{"compound": "Ti2HfSb", "space_group": "P4/mmm", "method": "PBEsol", "remark": "without LO-TO splitting", "highest-frequency Γ mode without LO–TO splitting [1/cm]": 226}
{"compound": "Ta₃AlC₂", "space_group": "P6₃/mmc", "system": "at 16 GPa", "method": "HSE06", "remark": "without LO-TO splitting", "highest-frequency Γ mode without LO–TO splitting [1/cm]": 774}
{"compound": "CuNiGe₃O₈", "space_group": "Cm", "method": "r2SCAN", "remark": "without LO-TO splitting", "highest-frequency Γ mode without LO–TO splitting [1/cm]": 747}
{"compound": "CdHgMg₄S₆", "space_group": "P3m1", "method": "HSE06", "remark": "without LO-TO splitting", "highest-frequency Γ mode without LO–TO splitting [1/cm]": 399}
{"compound": "B1 indium nitride", "system": "-0.5% uniaxial strain along [111]", "method": "HSE06", "remark": "without LO-TO splitting", "highest-frequency Γ mode without LO–TO splitting [1/cm]": 283, "experiment": "InN (F-43m): highest zone-centre phonon 457 cm⁻¹ (film, Raman scattering)"}
{"compound": "ordered In₀.₂Al₀.₈P₀.₈Sb₀.₂", "space_group": "R3m", "system": "+3% uniaxial strain along [11-20]", "method": "r2SCAN", "remark": "without LO-TO splitting", "highest-frequency Γ mode without LO–TO splitting [1/cm]": 462}
{"compound": "cubic Mn₂RuSn", "space_group": "F4̄3m", "system": "-1.5% biaxial strain in the (111) plane", "method": "SevenNet-l3i5 (machine-learned potential)", "remark": "without LO-TO splitting", "highest-frequency Γ mode without LO–TO splitting [1/cm]": 218}
{"compound": "TiCoPtGa", "space_group": "I4̄m2", "system": "at 4 GPa", "method": "MACE-MPA-0 (machine-learned potential)", "remark": "without LO-TO splitting", "highest-frequency Γ mode without LO–TO splitting [1/cm]": 245}
{"compound": "CaRuO4F", "space_group": "C2/m", "method": "SevenNet-l3i5 (machine-learned potential)", "remark": "without LO-TO splitting", "highest-frequency Γ mode without LO–TO splitting [1/cm]": 868}
{"compound": "LuAg₂GaS₄", "space_group": "I4̄", "method": "HSE06", "remark": "without LO-TO splitting", "highest-frequency Γ mode without LO–TO splitting [1/cm]": 352}
{"compound": "CaMg₃Se₄", "space_group": "Cm", "method": "PBEsol", "remark": "without LO-TO splitting", "highest-frequency Γ mode without LO–TO splitting [1/cm]": 299}
{"compound": "Hf3Rh", "space_group": "Fm-3m", "method": "PET-OMat-S (machine-learned potential)", "remark": "without LO-TO splitting", "highest-frequency Γ mode without LO–TO splitting [1/cm]": 128}